We ran PBE on Ca1 O8 Sc2 Si2 [P3̄c1] (-2.4% (0001) biaxial strain) and found that its atomic volume is 14.5 Å3/atom. We ran HSE06@PBE on Ga1 Li1 O2 [Pna2₁] and found that its theoretical minimum vertical band gap is 4.818 eV. In the lab, it shows a band gap of 5.6 eV (orthorhombic). We ran LDA on Ge1 Si1 Ta1 Zr1 [Pmm2] and found that its theoretical energy gap is 0.00 eV. When Al4 Fe4 Nd1 Ni4 [I4/mmm] is calculated with PBE, the E_f is -0.26 eV atom⁻¹. We ran PBE on Hf1 N2 V1 [P4/mmm] (remark: not the ground state; doubtful) and found that its magnetization M is 0.34 μB per atom. When Nb1 O8 Ru2 Ti1 [Cmmm] is calculated with r²SCAN, the density is 5.978 g cm⁻³, the average nearest-neighbor distance is 1.974 Å, the a-axis length is 6.585 Å, the cell length b is 6.598 Å, the length of lattice vector c is 6.022 Å and the mean distance d_avg of the 6 nearest atoms from the Ru site is 2.007 Å. When Hf1 O3 Pb1 [R3m] is calculated with PBE, the theoretical energy gap is 3.03 eV. Experiment gives Hf1 O3 Pb1 (perovskite, Pbam) a band gap of 3.4 eV (optical measurement). We ran r²SCAN on Pb1 Pt5 Sn1 [P4/mmm] and found that its near-Fermi-level density of states (DOS, window half-width ≈ 0.2 eV) is 0.263 states/eV per atom. When Al1 Ga1 P2 Pt10 [Pmmm] (ε_[100] = -1.5%, uniaxial) is calculated with PBEsol, the a-axis length is 3.839 Å, the cell length b is 6.843 Å, the length of lattice vector c is 7.875 Å, the density is 16.93 g cm⁻³, the average nearest-neighbor distance is 2.507 Å and the smallest first-neighbour distance of phosphorus is 2.399 Å. We ran LAK on O4 Si1 Ti1 [F4̄3m] and found that its atomic volume is 20.7 Å3/atom. We ran r²SCAN on Na2 Nb1 O6 Ta1 [Pmm2] (under 12 GPa pressure) and found that its theoretical minimum vertical band gap is 2.709 eV. When Ga1 In3 P4 [Cm] (ε = +1% along [001], all other strain components zero) is calculated with r²SCAN, the theoretical minimum vertical band gap is 0.947 eV. Measurements on In0.75Ga0.25P (P63mc) find a band gap of 1.6 eV (nanostructure, 10 K, photoluminescence assigned to band-to-band emission). We ran optB88-vdW on Se1 Te1 Ti1 [Pm] and found that its E_f is -0.99 eV atom⁻¹. When Sn2SiGeO8 [Cmmm] (at 8 GPa) is calculated with HSE06@PBE, the theoretical minimum vertical band gap is 3.740 eV. We ran HSE06@PBE on Bi2 Ca1 Mg2 [P3̄m1] (ε = +3% along [0001], all other strain components zero) and found that its theoretical energy gap is 1.07 eV. When wurtzite InSb is calculated with r²SCAN, the atomic volume is 35.2 Å3/atom. Measurements on InSb (F-43m) find a volume of 33.85 Å³/atom (diffraction). We ran r2SCAN+rVV10 on Nb4 Te3 [R3̄m] and found that its E_f is 0.06 eV atom⁻¹. We ran LDA on zincblende ZnSe (-3% (001) biaxial strain) and found that its total energy per atom referenced to zero strain is 11.24 meV atom⁻¹ and its average of the two in-plane principal stresses (tension taken as positive) is -2.836 GPa. When Ge3C [P2/m] (+2.4% biaxial strain in the (001) plane) is calculated with SevenNet-l3i5 (machine-learned potential), the atomic volume is 18.3 Å3/atom. We ran HSE06 on a sheet of H2FeO2 and found that its VBM depth below vacuum is 2.51 eV. We ran PBEsol+D3 on Au1 In4 [Ccce] and found that its near-Fermi-level density of states (DOS, window half-width ≈ 0.2 eV) is 0.395 states/eV per atom. We ran MACE-MPA-0 (machine-learned potential) on Ti2PdCoSi4 [Pm] and found that its E_f is -0.46 eV atom⁻¹. When Cu1 Ga2 [P4/mmm] is calculated with PET-OMat-S (machine-learned potential), the minimum optical phonon frequency ω_min at the Γ point (imaginary modes negative) is 17.30 1/cm. We ran PBEsol on C1 Hf4 N3 [Cmmm] and found that its atomic volume is 11.5 Å3/atom.